Calculated properties

- BaAlBO3F2 in P-62c, As substituting for O, 1 in 18: DFT-HSE06 calculated largest energy gap near the Fermi level 2.794 eV, calculated E<sub>LUMO</sub> − E<sub>HOMO</sub> 2.287 eV, net spin magnetisation per cell 1 μ_B, max. atomic spin moment m<sub>s</sub> 0.257 μ_B [lab value: undoped BaAlBO3F2 (P-62c): optical gap = 7.52 eV (UV absorption edge)]
- CsCdAs<sub>3</sub>O<sub>6</sub> in R3, F<sub>O</sub> (next to 1 As), dopant: F, 16.7%: DFT-PBEsol calculated largest energy gap near the Fermi level 1.232 eV, calculated E<sub>LUMO</sub> − E<sub>HOMO</sub> 0.000 eV
- Sc<sub>2</sub>VAlO<sub>6</sub> in R3, N<sub>O</sub> (site 2 of 2), dopant: N, 16.7%: r²SCAN-L (remark: doubtful) calculated largest energy gap near the Fermi level 1.973 eV
- Ra<sub>2</sub>ZnTeO<sub>6</sub> in Fm-3m, neutral V<sub>Ra</sub>, calculated in a cell of 30 atoms: DFT-HSE06 calculated largest energy gap near the Fermi level 1.459 eV, calculated E<sub>LUMO</sub> − E<sub>HOMO</sub> 0.000 eV, net spin magnetisation per cell 2 μ_B, max. atomic spin moment m<sub>s</sub> 0.174 μ_B
- Ag<sub>2</sub>Te<sub>2</sub>Se in P-1, Mn<sub>Ag</sub> (next to 3 Ag and 5 Te), 1 out of 12: HISS calculated largest energy gap near the Fermi level 0.506 eV, calculated E<sub>LUMO</sub> − E<sub>HOMO</sub> 0.000 eV, net spin magnetisation per cell 4 μ_B, max. atomic spin moment m<sub>s</sub> 4.536 μ_B
- KCr<sub>3</sub>O<sub>8</sub> in P-1, neutral V<sub>O</sub> (site 2 of 3), calculated in a cell of 36 atoms: HISS calculated largest energy gap near the Fermi level 2.725 eV, calculated E<sub>LUMO</sub> − E<sub>HOMO</sub> 2.725 eV, net spin magnetisation per cell 11 μ_B, max. atomic spin moment m<sub>s</sub> 2.540 μ_B
- ZnSiO3 in R3m, Ga substituting for Zn, 1 in 7: GW (G₀W₀@r²SCAN) calculated largest energy gap near the Fermi level 2.249 eV, calculated E<sub>LUMO</sub> − E<sub>HOMO</sub> 2.249 eV
- Sc<sub>2</sub>V<sub>2</sub>O<sub>7</sub> in C2/m, S<sub>O</sub> (2-fold site), dopant: S, 7.14%: DFT-r2SCAN calculated largest energy gap near the Fermi level 1.193 eV, calculated E<sub>LUMO</sub> − E<sub>HOMO</sub> 0.556 eV